hexagonal cadmium(II) selenide, under uniaxial strain of +1% in the [0001] direction, other dimensions fixed | PET-OMat-S+D3(BJ) (machine-learned potential) | frequency of the lowest Γ-point optical mode (negative values denote imaginary frequencies): 33.48 cm^-1
AlScInN3 (space group C2/m), C2 order with 57% unlike pairs | DFT (PBEsol) | mean atomic volume: 10.7 A^3/atom
GaAl₂BAs₄ (space group Cm, #8), under uniaxial strain of +1.6% in the [100] direction | DFT (PBEsol) | computed Eg: 0.21 eV
MoSeTe, two-dimensional structure, in-plane εxx = εyy = -0.75% | DFT (PBEsol) | energy relative to the unstrained structure: 1.872 meV/atom | avg. in-plane σ2D (tension > 0): -1.033 N/m
HfSnS₄ (space group P3̄m1, #164), under uniaxial strain of +0.8% in the [112̄0] direction | r2SCAN meta-GGA (remark: doubtful) | me*: 0.47 mₑ
ZnInAlO₄ (space group Imma, #74), shear strain of +2.25% between the [100] and [001] directions | DFT (PBE) | energy relative to the unstrained structure: 1.742 meV/atom | shear stress: 2.156 GPa
Ta6Co7 (space group R-3m), +2.25% shear strain between [11-20] and [1-100] | MACE-MPA-0 (machine-learned potential) | energy relative to the unstrained structure: 1.755 meV/atom | shear stress: 1.821 GPa
ScCu₂AlO₄ (space group C2/m, #12) | DFT (PBEsol) (remark: doubtful: the k-points may have missed a band edge, or a crossing of bands) | computed Eg: 1.99 eV
AlB2-type TaB2 (space group P6/mmm) | MACE-MPA-0 (machine-learned potential) | mean atomic volume: 9.2 A^3/atom; vs experimental value: volume = 8.93 Å³/atom (diffraction)
Ta2NbAl9 (space group C2/m) | MACE-MPA-0 (machine-learned potential) | frequency of the lowest Γ-point optical mode (negative values denote imaginary frequencies): 109.2 cm^-1
Cu₂GaAlO₄ (space group P3̄m1, #164) | SevenNet-0+D3(BJ) (machine-learned potential) | Hill shear modulus: 56.98 GPa | Young's modulus E in the Hill approximation: 154.0 GPa | single-crystal elastic constant C11: 249.9 GPa | single-crystal elastic constant C12: 88.36 GPa | single-crystal elastic constant C13: 108.8 GPa | single-crystal elastic constant C33: 540.6 GPa
ordered RbCl₀.₈I₀.₂ (space group P4/mmm, #123) | PET-MAD-S 1.6 (machine-learned potential) | Hill shear modulus: 6.86 GPa | Young's modulus E in the Hill approximation: 17.52 GPa | single-crystal elastic constant C11: 23.19 GPa | single-crystal elastic constant C12: 8.25 GPa | single-crystal elastic constant C13: 4.95 GPa | single-crystal elastic constant C33: 35.59 GPa
cubic strontium difluoride | DFT (PBEsol) | computed Eg: 6.89 eV
Cd₂HgF₆ (space group P3̄m1, #164), under biaxial strain of -3% in the (0001) plane | HSE06@PBE | computed Eg: 3.82 eV
VIr₂NiSi₄ (space group P4/mmm, #123) | PET-OMat-S (machine-learned potential) | mean atomic volume: 12.7 A^3/atom
W₃MoSe₄Te₄ (space group Pmm2, #25) | rev-vdW-DF2 | me*: 0.60 mₑ
GeSi2O6 (space group C2), +1.6% biaxial strain in the (001) plane | DFT (PBE) | cell parameter a: 8.948 Å | b-axis length: 5.085 Å | lattice constant c: 5.541 Å | crystal density: 2.962 g/cm3 | average nearest-neighbor distance: 1.645 Å | shortest Ge–X distance (X in the first shell): 1.753 Å
Hf₂ZrNbO₈ (space group I4̄2m, #121) | DFT (PBEsol) | formation enthalpy: -3.31 eV per atom
MoTe2, sheet | DFT-LDA | electron affinity: 3.94 eV
silicon(IV) oxide (space group Pna2₁, #33), under uniaxial strain of -0.8% in the [001] direction | DFT (PBEsol) | mean atomic volume: 14.9 A^3/atom; vs experimental value: unstrained SiO2 (P3221): volume = 13.03 Å³/atom (diffraction)
PtCrO₂ (space group C2/m, #12) | DFT (PBE) | cell parameter a: 4.955 Å | b-axis length: 2.961 Å | lattice constant c: 6.354 Å | crystal density: 10.27 g/cm3 | average nearest-neighbor distance: 1.993 Å | lattice angle β of the conventional cell: 104.4 °
Cd3ZnTe4 (space group Cm), +1.5% biaxial strain in the (001) plane | bond-order (force field) | mean atomic volume: 32.8 A^3/atom
NaY₂Zn₈In (space group Pmm2, #25), under uniaxial strain of -0.8% in the [001] direction | DFT (PBE) | first-shell Zn bond distance (max.): 3.201 Å | average lateral strain: 0.237 %
AlSb (space group F-43m), at 0.5 GPa | BLYP+SOC (remark: doubtful: it includes the strain energy of another functional's geometry) | enthalpy referenced to the hexagonal wurtzite (WZ) structure: -11.00 meV/atom